At the r2SCAN+U level, NaFe₂F₆ (space group Cmmm) shows a volume of 12 A^3/atom. According to HSE06, Cs₂LiScF₆ (space group Fm-3m) has a volume of 17 A^3/atom. According to r2SCAN, K₂RuTaO₆ (space group P6₃/mmc) has a volume of 13 A^3/atom. According to r2SCAN, Zn₃W₅N₈ (space group R3m) has a volume of 10 A^3/atom. According to r2SCAN, LaSe₂ (space group P2₁/c) has a volume of 26 A^3/atom. According to PBE, LaHfTaO6 (space group P312) has a volume of 15 A^3/atom. According to r2SCAN, beta-CsCl has a volume of 43 A^3/atom. In the lab, it shows a volume of 43.24 Å³/atom (diffraction). At the PBE level, Si5C2N4 (space group P31m) shows a volume of 11 A^3/atom. According to PBE, IrF6 (space group Im-3m) has a volume of 22 A^3/atom. Measurements on IrF6 (Pnma) find a volume of 14.22 Å³/atom (diffraction). According to r2SCAN0, AlPO₄ (space group I-4) has a volume of 15 A^3/atom. Experimentally, it has a volume of 12.94 Å³/atom (diffraction). According to r2SCAN+U, α-MoO₃ has a volume of 13 A^3/atom. In the lab, MoO3 (Pnma) shows a volume of 12.69 Å³/atom (diffraction). According to r2SCAN, ScB₂ (space group I4₁/amd) (treated as non-magnetic) has a volume of 10 A^3/atom. Experimentally, ScB2 (P6/mmm) has a volume of 10.08 Å³/atom (diffraction). At the PBE level, YVO₄ (space group P4/nbm) (treated as non-magnetic) shows a volume of 12 A^3/atom. When YVO4 (I41/amd) is measured, the volume is 13.28 Å³/atom (diffraction). According to r2SCAN, BaB₂O₄ (space group P-1) has a volume of 12 A^3/atom. In experiments on BaB2O4 (R3c), the volume is 13.87 Å³/atom (298 K, diffraction). At the PBE level, VMo₂S₄ (space group C2/m) shows a volume of 16 A^3/atom. Experiment gives it a volume of 16.03 Å³/atom (diffraction). At the r2SCAN level, Cs₂NaSb₃ (space group C2) shows a volume of 43 A^3/atom. At the r2SCAN level, Ti₃CoB₂ (space group Pmm2) shows a volume of 12 A^3/atom. According to r2SCAN+rVV10, RbPaSe3 (space group Pnma) has a volume of 32 A^3/atom. According to r2SCAN+rVV10, Ga₂HfBr₆ (space group P-31m) has a volume of 33 A^3/atom. At the PBE level, WOs₂ (space group Cmcm) shows a volume of 15 A^3/atom. At the r2SCAN level, D03 LaMg₃ shows a volume of 26 A^3/atom. As measured, LaMg3 (Fm-3m) has a volume of 26.16 Å³/atom (diffraction). According to HSEsol, RbSnSb (space group Imm2) has a volume of 35 A^3/atom. According to r2SCAN+U, LiMnWCl6 (space group C2) has a volume of 24 A^3/atom. According to r2SCAN, LaPd₃Pt₂ (space group Imm2) has a volume of 18 A^3/atom. At the r2SCAN level, Al₂CrV₂O₁₁ (space group Cm) shows a volume of 13 A^3/atom. At the r2SCAN level, HgV₄O₈ (space group I4/m) shows a volume of 11 A^3/atom. According to r2SCAN+D4, CH₃NH₃Br₂ (space group P-1) has a volume of 14 A^3/atom. At the r2SCAN level, cubic K₃Bi (space group Fm-3m) shows a volume of 40 A^3/atom. Experimentally, K3Bi (P63/mmc) has a volume of 45.17 Å³/atom (diffraction). According to r2SCAN, CsPbO(CO₃) (space group P1) has a volume of 18 A^3/atom. According to r2SCAN, BaSiH₂ (space group Pnma) has a volume of 18 A^3/atom. According to r2SCAN, C14 Laves phase ZrRe₂ has a volume of 17 A^3/atom. At the r2SCAN+rVV10 level, Li₂CO₃ (space group Cm) shows a volume of 9 A^3/atom. Measurements on Li2CO3 (C2/c) find a volume of 9.88 Å³/atom (diffraction).